DFT results

At the DFT (PBEsol) level, GaAlO3 in Imma shows a ΔH_f of -2.40 eV/atom.

According to DFT (PBE), YNbO4 in P-4m2 (remark: doubtful: it includes the strain energy of another functional's geometry) has a ΔH_f of -2.95 eV/atom.

At the r2SCAN meta-GGA level, hafnium mononitride in P63/mmc (+3.6% [0001] uniaxial strain) shows an electronic DOS in a window of about ±0.2 eV centered on the Fermi energy of 0.290 states/eV per atom, a strain energy per atom of 24.03 meV atom⁻¹ and an applied uniaxial stress (σ > 0 for tension) of 18.04 GPa.

According to r2SCAN meta-GGA, WBiLiO6 in Imma (in the LiSbWO6 lattice) has a harmonic average of the effective mass of holes over crystal directions of 2.021 m_e.

At the DFT (PBE) level, TiSiC2 in P3m1 shows a V/N of 11.8 Å³/atom.

According to DFT (PBEsol), NbTa2TiC4 in Cmmm has a V/N of 10.7 Å³/atom.

At the r2SCAN meta-GGA level, Al5GaP3As3 in P3m1 (biaxially strained by -1% in the (0001) plane) shows a strain perpendicular to the (0001) plane of 0.491 %.

At the PBE+D3(BJ) level, antimony tritelluride in C2/c shows a shortest interatomic distance involving Sb of 2.948 Å.

At the PET-OMat-S (machine-learned potential) level, wurtzite magnesium telluride in P63mc shows a V/N of 34.5 Å³/atom. In experiments on it, the volume is 33.00 Å³/atom (diffraction).

At the PET-OMat-S (machine-learned potential) level, TaSi4C5 in R3m shows a shear modulus (VRH average) of 122.3 GPa, a Young's modulus (Voigt–Reuss–Hill average) of 305.1 GPa, an elastic stiffness constant C11 of 413.7 GPa, an elastic stiffness constant C12 of 106.8 GPa, an elastic stiffness constant C13 of 75.80 GPa and an elastic stiffness constant C33 of 468.1 GPa.

According to SevenNet-0 (machine-learned potential), cubic cerium(IV) oxide (biaxially strained by +1% in the (111) plane) has a V/N of 13.7 Å³/atom. In the lab, unstrained CeO2 (Fm-3m) shows a volume of 13.20 Å³/atom (diffraction).

According to DFT-LDA, Fe3RuC4 in R3 has a V/N of 8.6 Å³/atom.

According to DFT-LDA, cadmium(II) chloride in R-3m has an average electronic part of the relative permittivity of 3.658, a zero-frequency electronic refractive index (directional average) of 1.913 and a birefringence (n_e − n_o) of -0.178. Measurements on CdCl2 (R-3m) find a refractive index of 1.714 (at 589 nm, least principal value).

According to DFT (PBEsol), Sn2ZnMgO6 in R3 has an elastic stiffness constant C13 of 89.57 GPa, an elastic stiffness constant C33 of 219.0 GPa, an elastic stiffness constant C44 of 49.36 GPa, a Poisson's ratio (Hill) of 0.320, a longitudinal wave speed c_L in a polycrystal of 6.239 km/s and a S-wave velocity of the polycrystalline material of 3.207 km/s.

According to DFT (PBE), tetragonal strontium hafnium oxide has a calculated bandgap of 4.07 eV. Experiment gives SrHfO3 (cubic perovskite, Pm-3m) a band gap of 6.1 eV.

At the rev-vdW-DF2 level, Co6ZrGe6 in P6/mmm shows a calculated bandgap of 0.00 eV.

At the GW (G0W0 from PBE) level, In3AlP4 in P-43m shows a calculated minimum direct band gap of 1.997 eV. Measurements on In3AlP4 (alloy, P63mc) find a band gap of 2.05 eV (nanostructure, 300 K, cathodoluminescence).

At the MACE-MPA-0 (machine-learned potential) level, BiCsO2 in P4mm shows a V/N of 24.7 Å³/atom.

At the DFT (PBEsol) level, strontium nitride iodide in R-3m shows a lowest optical-branch frequency at the BZ center (negative for an imaginary mode) of 65.93 cm^-1.

According to PET-MAD-S 1.6 (machine-learned potential), AuNbCGe in R3m has an elastic stiffness constant C44 of 7.56 GPa, a Poisson's ratio (Hill) of 0.427, a longitudinal wave speed c_L in a polycrystal of 4.130 km/s, a S-wave velocity of the polycrystalline material of 1.476 km/s and a Debye temperature Θ_D from the average sound velocity of 191.1 K.

At the MACE-MPA-0 (machine-learned potential) level, BAlNAs in Pmc21 (remark: without LO-TO splitting) shows a highest optical phonon frequency at Γ of 695 cm^-1.

At the PBE+D3 level, BeCl2 in P-3m1 (remark: without LO-TO splitting) shows a highest optical phonon frequency at Γ of 521 cm^-1.

At the AM05 level, Li8SeS3 in Pm-3m shows a ΔH_f of -1.29 eV/atom.

According to HSE06 hybrid DFT, AlGaN2 in P-4m2 has a calculated bandgap of 4.09 eV.

According to WC, TaZnN2 in P-6m2 has a V/N of 10.5 Å³/atom.

According to DFT (PBEsol), Cs2AgInCl6 double perovskite in Fm-3m has an a of 10.38 Å, a density of 4.160 g/cm^3 and an average nearest-neighbor distance of 2.773 Å. When it is measured, a = 10.47 Å (cubic double perovskite (elpasolite), 300 K, powder XRD).

According to r2SCAN meta-GGA, ZnMgO2 in P-4m2 (+3% [100]/[001] shear strain) has a calculated minimum direct band gap of 2.379 eV. As measured, ZnMgO2 (alloy, P63mc) has a band gap of 4.5 eV (film).

At the DFT (PBE) level, RuMn3Si4 in R3 (at 4 GPa) shows a calculated bandgap of 0.00 eV.

According to DFT (PBEsol), cubic strontium titanium oxide in Pm-3m (+1% [110] uniaxial strain) has a V/N of 11.8 Å³/atom. Measurements on unstrained SrTiO3 (Pm-3m) find a volume of 11.91 Å³/atom (diffraction).

At the r2SCAN meta-GGA level, Zn2CaSb2 in P-3m1 (at 1.5 GPa) shows a V/N of 24.8 Å³/atom. Experiment gives Zn2CaSb2 (P-3m1) at ambient pressure a volume of 25.50 Å³/atom (diffraction).

At the DFT (PBE) level, DyCoPt in P63/mmc (remark: 4f levels left out) shows a calculated E_CBM − E_VBM over the mesh k-points only (may exceed the true E_g, taken as 0 if below 0.1 eV) of 0.00 eV.

At the DFT (PBEsol) level, GaBNP in Cm shows a density of 4.339 g/cm^3, an average nearest-neighbor distance of 1.793 Å, an a of 12.38 Å, a unit-cell edge length b of 3.095 Å, a unit-cell parameter c of 5.085 Å and a lattice parameter β (conventional cell) of 99.56 degrees.